First-principles data

Q: What does DFT-r2SCAN give for K2MoO3F2 (space group Pna21)?
A: The calculated band gap is 3.97 eV.

Task: estimate the DFT-r2SCAN result for VBiSr₂O₆ (space group Cmc2₁).
Answer: V/N 16.5 Å³/atom

Q: What does DFT-PBEsol give for CuSe (space group F-43m)?
A: The electron-phonon-coupling-weighted log-average phonon energy is 8.5 meV, the λ_L (clean limit) is 43 nm, the ξ_0 (clean limit) is 322 nm, the superconducting gap anisotropy on the Fermi surface is 34 % and the electron–phonon coupling constant times mean square phonon energy is 120 meV².

Q: What does DFT-r2SCAN give for Pt₃Ca₂ (space group Immm)?
A: The room-temperature resistivity is 13.1 μΩ cm.

Q: What does DFT-HSE06 give for TaCuAg₂Se₄ (space group P4̄2m)?
A: The calculated band gap is 2.42 eV.

Task: estimate the DFT-r2SCAN result for In₂PtY (space group Cmcm).
Answer: net spin moment 0.00 μ_B/atom

Q: What does DFT-PBEsol give for Pd₂RaGe (space group Pmmn)?
A: The ρ_ph(300 K) along the most conductive axis is 15.58 μΩ cm, the ratio of the largest to the smallest principal resistivity is 10.28, the ρ_ph(77 K) from Ziman's resistivity formula is 4.94 μΩ cm, the temperature coefficient of the phonon-limited resistivity at 300 K is 0.35 % per K, the Drude transport lifetime τ_tr at T = 300 K is 14.9 fs and the DFT-PBEsol intraband plasma frequency is 3.69 eV.

Q: What does DFT-r2SCAN give for TcLuSrH₆ (space group R3m)?
A: The formation enthalpy is -0.55 eV/atom.

Task: estimate the DFT-r2SCAN result for AlGaCu₂S₄ (space group I4̄).
Answer: V/N 18.5 Å³/atom

Q: What does DFT-HSE06 give for AgCaSb (space group Pnma)?
A: The calculated band gap is 0.42 eV.

Task: estimate the DFT-HSE06 result for AcPO₄ (space group P6₂22).
Answer: calculated band gap 6.61 eV

Task: estimate the DFT-PBEsol result for Al₄Ti₃Li (space group P4/mmm).
Answer: ρ_calc 3.45 g/cc and DOS at the Fermi level 0.71 per eV per atom

Q: What does DFT-HSE06 give for w-BN (space group P6₃mc)?
A: The calculated direct gap E_g^dir is 9.95 eV.
Experimentally, BN (hexagonal layered, P63/mmc) has a smallest direct gap of 6.36 eV (film, 300 K, photocurrent excitation spectroscopy).

Task: estimate the DFT-r2SCAN result for Os₃Ti₂Hf (space group P3̄m1).
Answer: net spin moment 0.00 μ_B/atom

Q: What does DFT-r2SCAN give for NaAu(SH)2 (space group C2)?
A: The ρ_calc is 4.12 g/cc, the signed distance to the hull of all other phases (positive above) is 23 meV per atom and the E_coh per atom is 2.98 eV/atom.

Task: estimate the DFT-r2SCAN result for LiClF2 (space group R-3m).
Answer: ion-clamped dielectric constant (r²SCAN) 2.59